Computed values

## O₂Si (Cc), (010) surface plane, 4.4 Å film
DFT (PBEsol) results
ionization potential: 8.31 eV
observed: O2Si (amorphous): ionisation energy 9.4 eV

## Al₄CuRh (I422), (100) surface plane, 12.0 Å film
revPBE results
remark: doubtful: it includes the strain energy of another functional's geometry
surface energy per unit area: 1.43 J/m2

## Hf2ZrSe3Te3 (Cm)
optB88-vdW results
V/N: 28.7 Å^3/atom

## hexagonal Na₃Sb (P6₃/mmc), Pb-on-Na substitution (11-fold site), 1 in 18
DFT (PBE) results
computed energy gap between occupied and unoccupied states: 0.083 eV

## ordered Zr₀.₅Ti₀.₅Cu (P4/mmm), (110) surface plane, 8.9 Å film
DFT (PBEsol) results
remark: doubtful: it includes the strain energy of another functional's geometry
surface energy per unit area: 2.02 J/m2

## AlInNSb (R3m), neutral Al antisite on the Sb site, 28-atom cell, from the pure elements
DFT-LDA results
E_f: 0.39 eV

## Pb4HfZrSn2O12 (Amm2)
DFT (PBEsol) results
remark: doubtful: the cell and its end members may not have kept one structure
mixing enthalpy with respect to Pmm2 Pb₂HfSnO₆ and Pmm2 Pb₂ZrSnO₆: 0.097 meV atom⁻¹

## CoFe (Cmmm), (100) surface, 4.2 Å film
DFT (PBEsol) results
magnetic moment per atom: 2.29 μB per atom

## MgZnCl4 (C2/m), sheet, 1 layer
PBE0@PBE results
computed VBM–CBM gap: 6.88 eV

## ordered Sn₀.₅Si₀.₅O₂ (Cmmm), N-on-O substitution (4-fold site), 25% N
DFT-LDA results
computed energy gap between occupied and unoccupied states: 0.093 eV

## CoNiCu (P3m1)
DFT (PBE) results
enthalpy of formation: 0.06 eV per atom

## ordered Zr₀.₂₅Ti₀.₇₅ (Imm2)
DFT (PBE) results
volumetric mass density: 5.163 g/cm³
average nearest-neighbor distance: 2.930 Å
unit-cell parameter a: 3.037 Å
unit cell dimension b: 9.568 Å
c-axis lattice parameter: 5.199 Å
avg. distance from Zr to its 12 NNs: 2.996 Å

## ordered NiSe₀.₅Te₀.₅ (R3m), 2D sheet, 4 layers
PBE+D3(BJ) results
average nearest-neighbor distance: 2.368 Å
distance between the outermost atomic planes: 22.21 Å
mean spacing of neighbouring layers: 6.224 Å

## ordered Zr₀.₆Ti₀.₄N (C2/m), (100) surface plane, 3.5 Å film
DFT (PBE) results
density of states within about 0.2 eV of the Fermi energy: 0.650 states/eV per atom

## Al₆N₈SnZn (Pm), neutral N-site vacancy (site 4 of 6), 32-atom cell
DFT (PBE) results
total spin magnetic moment of the cell: 1 μB
maximum local spin moment: 0.105 μB

## GaN₄ScY₂ (Pm)
DFT-LDA results
enthalpy of formation: -1.52 eV per atom

## CCa₄I₂Te (C2/m), (010) surface plane, 6.2 Å film
DFT (PBE) results
surface energy per unit area: 0.40 J/m2

## GaAl7N8 (Cm), Si substituting for N (site 4 of 8), 6.25% Si
r2SCAN meta-GGA results
remark: doubtful
computed widest gap in the density of states around E_F: 1.217 eV

## Al₄N₃P (Pm), neutral Al-site vacancy (site 1 of 4), under +1.5% of biaxial strain in the (001) plane (on the ordered crystal's own axes), 32-atom cell
DFT (PBE) results
total spin magnetic moment of the cell: 0.999 μB
maximum local spin moment: 0.210 μB

## D022-Ga₃Ti
DFT (PBE) results
V/N: 16.0 Å^3/atom
observed: volume 15.75 Å³/atom (diffraction)

## AsFeRe (P6̄2m), Sn-on-As substitution (3-fold site), 1 in 9
r2SCAN meta-GGA results
remark: doubtful: it includes the strain energy of another functional's geometry
substitution energy E_sub: 1.96 eV

## Ge₂N₂O (Cmc2₁), H-on-O substitution, 25% H
HSE06 hybrid DFT results
computed widest gap in the density of states around E_F: 1.882 eV
computed energy gap between occupied and unoccupied states: 0.918 eV
total spin magnetic moment of the cell: 1 μB
maximum local spin moment: 0.206 μB

## Ge₂Si₂TaTi (F222), (110) surface plane, 4.2 Å film
DFT (PBEsol) results
density of states within about 0.2 eV of the Fermi energy: 0.598 states/eV per atom

## anticotunnite Cs₂Se, (001) surface plane, 16.0 Å film
r2SCAN meta-GGA results
E_vac − E_CBM: 0.81 eV